DFT results

- wolframite-type gallium orthotantalate, hydrogen-for-oxygen substitution (next to 2 Ga and 1 Ta), 1 in 16: HSE06 calculated widest gap near the Fermi level 3.528 eV, calculated gap between filled and empty levels 1.274 eV, net spin moment of the cell 1 μB [observed: undoped GaTaO4 (P2/c): band gap 4.61 eV (powder, diffuse reflectance)]
- RbKAuP in Amm2: evGW@r²SCAN calculated widest gap near the Fermi level 1.729 eV, calculated gap between filled and empty levels 1.729 eV
- lanthanum fluoride molybdate in C2/m: PBEsol0 calculated widest gap near the Fermi level 6.013 eV, calculated gap between filled and empty levels 6.013 eV
- CaVO2 (calcium vanadium oxide) in C2/m, niobium-for-vanadium substitution, 1 in 8: HSE06 (remark: doubtful: a hybrid seldom loses a moment, so this one has probably kept a false state from its start) calculated widest gap near the Fermi level 1.281 eV, calculated gap between filled and empty levels 1.281 eV, net spin moment of the cell 0.000 μB, largest spin moment on one atom 2.549 μB
- AlGa5N4P2 in P3, sulfur-for-nitrogen substitution (next to 1 Al and 3 Ga), 1 in 12: HSE06 calculated widest gap near the Fermi level 1.266 eV, calculated gap between filled and empty levels 0.000 eV
- beta-CdO4U: PBEsol calculated widest gap near the Fermi level 1.972 eV, calculated gap between filled and empty levels 1.972 eV
- ordered Hf0.75Ti0.25O2 in Pm: r²SCAN-L calculated widest gap near the Fermi level 2.434 eV, calculated gap between filled and empty levels 2.434 eV
- Mn2Sb2O7 in Fd-3m: HSE12 (remark: not the ground state) calculated widest gap near the Fermi level 1.982 eV, calculated gap between filled and empty levels 1.982 eV, largest spin moment on one atom 4.524 μB
- Ba2V3O9 (barium vanadium oxide) in P2_1, chromium-for-vanadium substitution (site 3 of 3), 1 in 6: r²SCAN0 calculated widest gap near the Fermi level 3.670 eV, calculated gap between filled and empty levels 3.670 eV, net spin moment of the cell 3 μB, largest spin moment on one atom 2.859 μB
- NiZrF6 (nickel zirconium fluoride) in R-3, neutral zirconium vacancy, 32-atom cell: r²SCAN calculated widest gap near the Fermi level 0.747 eV, calculated gap between filled and empty levels 0.000 eV
- Be2SSe5Zn4 in P3m1, neutral selenium on the sulfur site, 48-atom cell: r²SCAN calculated widest gap near the Fermi level 2.420 eV, calculated gap between filled and empty levels 2.420 eV
- Ge8SSe5Te2 in Pm, bismuth-for-tellurium substitution (site 2 of 2), 1 in 4: HSE06 calculated widest gap near the Fermi level 0.744 eV, calculated gap between filled and empty levels 0.000 eV
- B2Eu3O6 in R-3c, aluminum-for-boron substitution, 1 in 8: r²SCAN calculated widest gap near the Fermi level 1.066 eV, calculated gap between filled and empty levels 0.000 eV
- ordered PbS0.75Se0.25 in Cmmm, neutral selenium on the sulfur site (site 2 of 2), 32-atom cell: r²SCAN calculated widest gap near the Fermi level 0.607 eV, calculated gap between filled and empty levels 0.607 eV
- Be2La2O5 (beryllium lanthanum oxide) in C2/c, neutral interstitial hydrogen atom, 36-atom cell: sX-LDA calculated widest gap near the Fermi level 4.933 eV, calculated gap between filled and empty levels 0.574 eV, net spin moment of the cell 1 μB, largest spin moment on one atom 0.223 μB
- InSiTe3, sheet: HSE06 calculated widest gap near the Fermi level 1.525 eV, calculated gap between filled and empty levels 1.525 eV